At the r²SCAN level, BaTa2O6 (barium metatantalate) (P-31m, trigonal) ((0001)-plane biaxial strain: -0.8%) shows a V/N of 16 Å^3/atom.
According to HSE06, AuBiMg (P3m1, trigonal) has a Debye characteristic temperature from elastic data of 92.74 K.
At the LAK level, ScZrRuFe (F-43m) (-0.75% biaxial strain in the (001) plane) shows an electronic DOS in a window of about ±0.2 eV centered on the Fermi energy of 0.454 states/eV per atom and an avg. Fermi velocity vF of 6.011 10⁵ m/s.
At the r²SCAN level, BaCdO2 (P3121, trigonal) shows a V/N of 20 Å^3/atom. As measured, BaCdO2 (Pnma) has a volume of 16.86 Å³/atom (diffraction).
At the r²SCAN level, MoPt2-type CrNi2 (remark: without LO-TO splitting) shows an ω_max(Γ) of 289 cm^-1.
At the LDA level, FeSi-type AlPt shows an electronic DOS in a window of about ±0.2 eV centered on the Fermi energy of 0.208 states/eV per atom.
At the HSE06 level, TiO2 (C2/m) shows a V/N of 12 Å^3/atom. In the lab, TiO2 (P42/mnm) shows a volume of 10.41 Å³/atom (diffraction).
According to PBEsol, ordered Cd0.2Zn0.8Se0.8Te0.2 (Cm, monoclinic) (remark: doubtful) has a static dielectric constant ε0 of 11.
At the PBEsol level, InIrRhTi (I-4m2, tetragonal) ((001)-plane biaxial strain: -1%) (remark: without LO-TO splitting) shows an ω_max(Γ) of 250 cm^-1.
According to r2SCAN+D3(BJ), ordered TiS2Br1.5Cl0.5 (P1, triclinic) (keeping the Hf2S4Br3Cl lattice) has a mean nearest-neighbour distance of 2.336 Å and an avg. NN distance at the Ti site (8 neighbors) of 2.584 Å.
According to MACE-MPA-0 (machine-learned potential), Ag2Zn (I4/mmm) (+1.2% biaxial strain in the (100) plane) (remark: doubtful: it relaxed to a cell whose proportions differ from the given one's by over 8%) has a lowest Γ-point phonon frequency excluding acoustic modes (imaginary reported as negative) of 81.00 cm^-1.
At the MS-B86bl level, Hf2S (P63/mmc) (+1.5% biaxial strain in the (0001) plane) shows a theoretical E_gap of 0.0 eV.
At the r²SCAN level, ErFSe (P4/nmm, tetragonal) shows an electronic DOS in a window of about ±0.2 eV centered on the Fermi energy of 1.798 states/eV per atom, a spin polarization near the Fermi level of -83.94 % and a largest local spin magnetic moment μ_spin of 2.778 Bohr magnetons.
At the HSE03 level, Cu2FeI4 (I-42m, tetragonal) shows a largest local spin magnetic moment μ_spin of 3.639 Bohr magnetons.
According to PBEsol, Pt2AuCu (P4mm) has a V/N of 15 Å^3/atom.
At the PBEsol level, MgHgS2 (R3m) (at 3 GPa) shows a lowest Γ-point phonon frequency excluding acoustic modes (imaginary reported as negative) of 34.28 cm^-1, a direction-averaged lattice contribution to the thermal conductivity at 300 K of 2.098 W/mK, a κL perpendicular to c at 300 K of 2.717 W/mK, a c-axis κ_lat at 300 K of 0.860 W/mK and a mean phonon thermal conductivity κph at 300 K, excluding phonon-isotope scattering of 2.116 W/mK.
According to LDA, B1 barium oxide has a V/N of 20 Å^3/atom.
At the PBEsol level, Cu3S4Zr (I-42m, tetragonal) shows a V/N of 19 Å^3/atom.
According to SevenNet-l3i5+D3(BJ) (machine-learned potential), SbSc3Se2Te4 (R3m, rhombohedral) has an elastic constant C44 of 18.60 GPa and a νH of 0.292.
According to HISS, NaLiTe (Pnma) has a theoretical E_gap of 3.6 eV.
At the PBEsol level, InMgNSc2 (P4/mmm, tetragonal) (remark: doubtful) shows an electron-phonon resistivity at 300 K of 40 μΩ cm.
According to r2SCAN+rVV10, Ca4Co (Pm-3m, cubic) has a V/N of 33 Å^3/atom.
According to r²SCAN, Ge2NbSi2Ti (C2, monoclinic) has a lattice constant a of 4.899 Å, a lattice constant b of 8.515 Å, a c of 4.996 Å, a crystallographic density Dx of 6.253 g/cc, a mean nearest-neighbour distance of 2.582 Å and a β (conventional cell) of 119.3 degrees.
According to r²SCAN, Ba2BiSbO6 (C2/m) (+2% uniaxial strain along [100]) has a longest O bond length in the first coordination shell of 2.010 Å and a mean lateral strain ε_lat of -0.558 %.